Benchmark for La3Pt4 (R-3)

Superconducting temperature
- lab: 0.51 K (at the onset of shielding, by AC susceptibility, on a polycrystal)
- calculated, isotropic Eliashberg theory in r²SCAN: 0.4 K
- calculated, anisotropic Eliashberg theory in r²SCAN: 0.4 K

Band gap
- lab: 0 eV (a metal, no gap)
- calculated, r²SCAN+D4: 0.00 eV
- calculated, r2SCAN: 0.00 eV

Lattice constant a
- lab: 13.8 Å (rhombohedral Pu3Pd4-type, hexagonal setting, powder XRD)
- calculated, r2SCAN: 13.94 Å